{"compound": "rhombohedral Ta2MgC", "space_group": "R-3m", "method": "r2SCAN", "DOS within ~0.2 eV of E_F [states/eV per atom]": 0.371, "mean magnitude of the group velocity on the Fermi surface [10⁵ m/s]": 3.200, "free-carrier plasma energy averaged over all directions [eV]": 2.930, "basal-plane Drude plasma energy ħω_p [eV]": 2.849, "c-axis unscreened plasma energy [eV]": 3.087, "direction-averaged ρλ [10⁻¹⁶ Ω m²]": 27.81}
{"compound": "LaYCN2O2", "space_group": "P3m1", "method": "SevenNet-l3i5 (machine-learned potential)", "volume per atom [Å³ per atom]": 16}
{"compound": "Ti4Zr", "space_group": "I4/m", "method": "HISS", "theoretical electronic band gap [eV]": 0.0}
{"compound": "orthorhombic CdAl2O4 (cadmium aluminum oxide)", "space_group": "Pnma", "method": "SevenNet-0 (machine-learned potential)", "Voigt–Reuss–Hill shear modulus [GPa]": 85.20, "Young's modulus E in the Hill approximation [GPa]": 222.1, "Poisson's ratio (Hill)": 0.303, "longitudinal sound velocity v_l (polycrystalline) [km/s]": 7.330, "v_t (polycrystal) [km/s]": 3.894, "Debye temperature (elastic) [K]": 606.9}
{"compound": "monoclinic ZnCd5Te4Se2", "space_group": "Cm", "method": "HSE06", "ΔH_f [eV/atom]": -0.6}
{"compound": "cubic Ru3NbB", "space_group": "Pm-3m", "method": "SevenNet-l3i5 (machine-learned potential)", "longitudinal sound velocity v_l (polycrystalline) [km/s]": 6.056, "v_t (polycrystal) [km/s]": 2.547, "Debye temperature (elastic) [K]": 360.4}
{"compound": "tetragonal Pd3La2Ca", "space_group": "P4/mmm", "method": "mBEEF", "DOS within ~0.4 eV of E_F [states/eV per atom]": 0.553}
{"compound": "hexagonal GaPtZr", "space_group": "P63/mmc", "method": "optB88-vdW", "DOS within ~0.2 eV of E_F [states/eV per atom]": 0.566}
{"compound": "CsMg2Cd2As3", "space_group": "P4mm", "method": "SCAN", "volume per atom [Å³ per atom]": 27}
{"compound": "tetragonal Ag5F4Br", "space_group": "I4/m", "method": "PET-MAD-S 1.6 (machine-learned potential)", "volume per atom [Å³ per atom]": 16}
{"compound": "β-NaFeO2-type magnesium silicon nitride", "system": "-2.4% uniaxial deformation along [100]", "method": "HSE06", "theoretical electronic band gap [eV]": 5.7, "experiment": "unstrained MgSiN2 (wurtzite-type superstructure, orthorhombic, Pna21): band gap = 5.6 eV (powder, X-ray absorption and emission spectroscopy)"}
{"compound": "monoclinic Ge2TiF8", "space_group": "C2/m", "method": "rVV10", "lowest zone-center optical phonon frequency (negative if imaginary) [cm⁻¹]": 44.13}
{"compound": "tetragonal AlCuHf", "space_group": "P4/nmm", "system": "constrained to the HfCuSn lattice", "method": "r2SCAN", "DOS within ~0.2 eV of E_F [states/eV per atom]": 0.655, "free-carrier plasma energy averaged over all directions [eV]": 4.162, "basal-plane Drude plasma energy ħω_p [eV]": 4.655, "c-axis unscreened plasma energy [eV]": 2.939, "direction-averaged ρλ [10⁻¹⁶ Ω m²]": 14.14, "basal-plane ρλ [10⁻¹⁶ Ω m²]": 11.38}
{"compound": "tetragonal GaAu2TiLa", "space_group": "I-4m2", "method": "HSE06", "volume per atom [Å³ per atom]": 21}
{"compound": "tetragonal Pt2RhTa", "space_group": "P4/mmm", "method": "RPA@r²SCAN", "ΔH_f [eV/atom]": -0.7}
{"compound": "monoclinic AlNbO4 (aluminum orthoniobate)", "space_group": "P2/c", "method": "PET-MAD-S 1.6 (machine-learned potential)", "volume per atom [Å³ per atom]": 10}